formula; symmetry; case; experimental value; theory; volume per atom [A^3/atom]
Hf4FeGa; P4/mcc; -; -; HSE06; 19.4
Sc6ZnS2; P-62c; -; -; PBEsol; 18.4
1T-niobium diselenide; -; under uniaxial strain of +2.4% in the [11-20] direction; unstrained NbSe2 (P-6m2): volume 22.24 Å³/atom (diffraction); r²SCAN+rVV10; 22.3
Pd2Ni3Rh; #123; -; -; PBEsol; 12.5